Calculated properties

Q: What does r2SCAN meta-GGA give for Cd6S4SeTe (P3m1)?
A: The ΔHf is -0.74 eV/atom.

Q: What does r2SCAN meta-GGA give for AuF3 (R-3m)?
A: The atomic volume is 17.8 A^3/atom.

Q: What does OFR2 give for the Y-Mn-Co compound YMnCo4 (F-43m)?
A: The atomic volume is 13.4 A^3/atom.

Q: What does r2SCAN meta-GGA give for CdCN2 (R-3m)?
A: The calculated Eg is 2.78 eV.

Task: estimate the PET-OMat-S+D3(BJ) (machine-learned potential) result for RbLiTeO4 (I-4).
Answer: atomic volume 18.5 A^3/atom

Experimentally, unstrained BaRuO3 (9-layer polytype, R-3m) has a highest zone-centre phonon of 625 cm⁻¹ (single crystal, 300 K, Raman scattering).
Task: estimate the DFT (PBEsol) result for 9R-BaRuO3 (-1.2% [11-20] uniaxial strain) (remark: without LO-TO splitting).
Answer: maximum zone-center phonon frequency (no LO-TO splitting) 683 1/cm

Q: What does r2SCAN meta-GGA give for CaPbSSe (R3m)?
A: The CBM effective mass is 0.26 m₀.

Q: What does HSE03 give for L12 ZrRh3 (+1.2% (111) biaxial strain)?
A: The electronic DOS in a window of about ±0.2 eV centered on the Fermi energy is 0.626 states/eV per atom, the mean magnitude of the group velocity on the Fermi surface is 5.744 10⁵ m/s, the energy difference ΔE with respect to the unstrained lattice is 6.346 meV per atom and the ⟨σ∥⟩ (tension positive) is 5.507 GPa.